Calculated properties

Calculations on Cu3Si2 [R-3m] (+1.12% shear strain between [0001] and [1-100]) with DFT-HSE06 yield a calculated bandgap of 0.00 eV.
Calculations on In2Ga3AlP6 [Pmm2, no. 25] (with the lattice vectors of In2Ga3AlAs6) with HISS yield a calculated bandgap of 1.77 eV.
Calculations on NaTaF6 [P42/mcm] with GW (G0W0@HSE06) yield a calculated bandgap of 11.23 eV.
Calculations on GaAl2N3 [P3m1] with DFT-HSE06 yield a calculated bandgap of 4.27 eV. Experimentally, GaAl2N3 (alloy, P63mc) has a band gap of 4.87 eV (film, optical transmittance and reflectance).
With DFT-HSE06, we obtain for ordered Hg0.25Zn0.75Se [P3m1, no. 156] (with the lattice vectors of HgZn3S4) a calculated bandgap of 1.66 eV.
With DFT-HSE06, we obtain for Nb4ZnC2S [P-6m2, no. 187] a calculated bandgap of 0.00 eV.
With DFT-r2SCAN, we obtain for In5GaAsPSb4 [Cm, no. 8] a calculated bandgap of 0.00 eV.
Calculations on V5Mo [P-3m1, no. 164] ((0001) in-plane biaxial strain of -1.2%) with HISS (remark: doubtful: it relaxed to a cell whose proportions differ from the given one's by over 8%) yield a calculated bandgap of 0.00 eV.
With DFT-HSE06, we obtain for Sn2GeSTe2 [P3m1, no. 156] (pressure: 4 GPa) a calculated bandgap of 0.28 eV.
Calculations on Nd2AuZnSi2 [P-6m2, no. 187] (pressure: 6 GPa) with WC yield a calculated bandgap of 0.00 eV.
With HISS, we obtain for Pd5PtGe3 [Amm2, no. 38] a calculated bandgap of 0.00 eV.
With r2SCAN+rVV10, we obtain for GeTiN2O [I4mm] a calculated bandgap of 1.00 eV.
Calculations on Hg5S3Te2 [I-4m2] with r2SCANh yield a calculated bandgap of 0.00 eV.
Calculations on B4Al3NP6 [R3m, no. 160] with HISS yield a calculated bandgap of 0.80 eV.
With DFT (LDA), we obtain for Ta3Ag [Pm-3n, no. 223] a calculated bandgap of 0.00 eV.
Calculations on HfTiSnO6 [P312, no. 149] with DFT-HSE06 yield a calculated bandgap of 3.65 eV.